Simulation summary

With DFT-PBE, we obtain for ZrW2Mo (space group P2/m) (at 5 GPa) an average volume per atom of 16.7 Å³ per atom.
With SevenNet-l3i5 (machine-learned potential), we obtain for HfSn$_{3}$S$_{8}$ (space group No. 47) an average volume per atom of 24.3 Å³ per atom.
Calculations on ordered MgGe$_{0.5}$Si$_{0.5}$N$_{2}$ (space group No. 7) (uniaxially strained by -1% along [100]) with PET-OMAD-S (machine-learned potential) yield an average volume per atom of 11.2 Å³ per atom.
With PET-OMAD-S (machine-learned potential), we obtain for IrNi$_{2}$Si$_{6}$ (space group No. 139) (under 4.5 GPa) an average volume per atom of 13.4 Å³ per atom.
With DFT-PBE, we obtain for In2SbCl (space group R-3m) an average volume per atom of 31.0 Å³ per atom.
With DFT (LDA), we obtain for D022 VAl$_{3}$ (ε$_{biax}$ = +3.6% in the (001) plane) an average volume per atom of 14.9 Å³ per atom.
With MACE-MPA-0 (machine-learned potential), we obtain for ordered Mg$_{0.5}$Zn$_{0.5}$O (space group No. 156) (P3m1 ordering, 50% unlike pairs) an average volume per atom of 12.3 Å³ per atom.
Calculations on La$_{5}$Sn$_{3}$ (space group No. 193) with DFT-PBEsol yield an average volume per atom of 32.8 Å³ per atom.
Calculations on ordered Ga$_{0.25}$Al$_{0.75}$N (space group No. 215) with DFT-r2SCAN yield an average volume per atom of 10.7 Å³ per atom.
With DFT (LDA), we obtain for ordered Ge$_{0.875}$Si$_{0.125}$ (space group No. 25) (ε$_{biax}$ = -3% in the (100) plane) an average volume per atom of 20.6 Å³ per atom.
Calculations on ordered Sr$_{0.5}$Ca$_{0.5}$TiO$_{3}$ (space group No. 121) (uniaxially strained by -0.5% along [110]) with DFT-r2SCAN yield an average volume per atom of 11.6 Å³ per atom.
Measurements on unstrained Ba2YNbO6 (Fm-3m) find a volume of 14.99 Å³/atom (diffraction). With LAK, we obtain for Ba$_{2}$YNbO$_{6}$ (space group No. 225) (ε$_{biax}$ = -2% in the (111) plane) an average volume per atom of 15.3 Å³ per atom.